DFT results

PBEsol predicts that Cu5ZnPt2 (space group I4/mmm, no. 139) has a formation energy from the elements of -0.23 eV per atom.
r2SCAN predicts that LiScIrSb (space group F-43m) has a conduction-band effective mass of 1.42 m0.
PET-OMat-S (machine-learned potential) gives IrRbS2 (space group R3m, no. 160) an elastic stiffness coefficient c44 of 28.08 GPa, a Hill-averaged Poisson ratio of 0.264, a polycrystalline longitudinal sound velocity of 4.243 km/s, an isotropic aggregate VS of 2.404 km/s and an elastic Debye temperature θD of 285.6 K.
r2SCAN gives Zn4SeS2Te (space group I-4, no. 82) a formation energy from the elements of -0.82 eV per atom.
HSE06 predicts that Au2KCs3AsP (space group Pm, no. 6) has a calculated energy band gap of 1.41 eV.
HSE06 predicts that Ba2LaRuO6 (space group R-3) (-1.5% biaxial strain in the (0001) plane) (remark: not the ground state) has a cell volume per atom of 15.4 Å³/atom. In experiments on unstrained Ba2LaRuO6 (P-1), the volume is 15.59 Å³/atom (diffraction).
r2SCAN predicts that Ni2Pt3Ru (space group P3m1, no. 156) has a cell volume per atom of 13.8 Å³/atom.
HSE06 predicts that PdMgSrGe2 (space group I-4m2, no. 119) has a formation energy from the elements of -0.65 eV per atom.
PBEsol predicts that AlIrOsTi (space group F-43m, no. 216) has a cell volume per atom of 13.9 Å³/atom.
r2SCAN gives FeNaO6I (space group P312, no. 149) (remark: without LO-TO splitting) a maximum zone-center phonon frequency (no LO-TO splitting) of 714 1/cm.
PBEsol predicts that CuAuCa2P2 (space group P-6m2, no. 187) has a lowest zone-centre optic mode frequency (negative when imaginary) of 67.82 1/cm.
LDA predicts that BiCdBaH (space group P3m1, no. 156) has a hole effective mass (harmonic mean over directions) of 0.210 m0.
GW (G0W0@HSE06) predicts that half-Heusler TiPtGe (space group F-43m) (+1.5% uniaxial strain along [110]) has a calculated energy band gap of 1.39 eV.
HSE06 predicts that AgScLa2 (space group P4mm, no. 99) has an elastic stiffness coefficient c13 of 31.30 GPa, an elastic stiffness coefficient c33 of 39.66 GPa, an elastic stiffness coefficient c44 of 24.37 GPa, a Hill-averaged Poisson ratio of 0.294, a polycrystalline longitudinal sound velocity of 3.149 km/s and an isotropic aggregate VS of 1.701 km/s.
HSE06 gives AlGa2B3N2As4 (space group Cm, no. 8) a mixing energy relative to GaB2NAs2 and GaAl2NAs2 in the P3m1 structure of 106.8 meV per atom.
r2SCAN gives AlAgZr (space group P-6m2, no. 187) a near-Fermi-level density of states (DOS, window half-width ≈ 0.2 eV) of 0.579 states/eV per atom, a ⟨vF⟩ of 4.068 10⁵ m/s, a Drude ħω_p (rms average over x, y and z) of 3.829 eV, an in-plane Drude plasma frequency of 3.182 eV, an ωp ∥ c of 4.871 eV and a direction-averaged resistivity scaling figure of merit (ρ0λ) of 15.25 10⁻¹⁶ Ω m².